Calculated properties

crystal; symmetry; case; functional; volume [Å³ per atom]; experimental value
TiRh₂Sn; I4/mmm; -; MS1; 15.4; -
Lu4SnC2Sb; P-6m2; -; r²SCAN; 20.3; -
AgAl; P4mm; -; PET-OMat-S (machine-learned potential); 16.9; AgAl (R-3m): volume 17.18 Å³/atom (diffraction)
Sn₂GeSi₉; P3m1; -; SevenNet-l3i5 (machine-learned potential); 23.0; -
CrB-type ScSi; Cmcm; -; AM05; 17.6; -
EuOH; R3̄m; -; HSE; 13.4; -
CoCu5; P2/m; -; PET-OMat-S (machine-learned potential); 11.7; -
AsNS₂F₆; C2/m; at p = 1.5 GPa; optB88-vdW; 14.4; -